DFT results

Compound, Space group, System, Method, Remark, Result, observed
RhCo, R-3m, "neutral Co-on-Rh antisite, 32-atom cell, Rh-rich", GGA-PBE, -, formation energy -0.16 eV, -
BiClTe, "P6₃mc, no. 186", "2D sheet, 2-layer", RPBE+D3, -, theoretical band gap 1.07 eV, "BiClTe (P63mc): band gap = 0.77 eV (an absorption edge that doping may raise slightly, at 5 K, by infrared transmission, on thin flakes)"
Cu, -, "neutral H interstitial, 27-atom host supercell, chemical potentials taken from the elemental phases", r2SCAN meta-GGA, -, formation energy 0.49 eV, -
ScSi2NbO8, I-4m2, "Ta substituting for Nb, 1 in 4", LAK, doubtful: it includes the strain energy of another functional's geometry, substitution energy -0.80 eV, -
Mo₅Nb, "P2/m, no. 10", -, GGA-PBE, -, shortest distance between two atoms 2.699 Å, -
MgZnO2, P3m1, "La substituting for Mg, 1 in 9", r2SCAN meta-GGA, -, lattice constant a 3.326 Å; lattice constant c 5.160 Å; mean distance from the doped site to its 4 nearest neighbours 2.269 Å; change in volume per atom 4.702 %, -
MgAg2, -, "(001) film, about 10 Å thick ({0001} on the underlying hexagonal axes), with Al for the outermost Ag", GGA-PBE, -, work function 4.21 eV, -
BGaSb₂, "P3m1, no. 156", -, WC, -, density of states within about 0.4 eV of the Fermi level 0.090 states/eV per atom, -
MgHgSe2, P3m1, "Sb substituting for Se (next to 1 Hg and 3 Mg), 25% Sb", rSCAN, -, theoretical gap between filled and empty levels 0.000 eV, -
GeSi₇, "I4̄2m, no. 121", "neutral Ge vacancy, Ge-rich case, periodic cell with 32 atoms", r2SCAN meta-GGA, -, formation energy 3.80 eV, -
FeRbTe₂, "C2/c, no. 15", "neutral Rb vacancy, 32-atom host supercell", GGA-PBE, -, mean outward shift of the defect site's first shell of neighbours 0.048 Å; largest shift of a host atom 0.226 Å, -
HfO₆Sr₂Zr, "I4/m, no. 87", -, GGA-PBEsol, without LO-TO splitting, highest zone-center phonon 807 cm⁻¹, -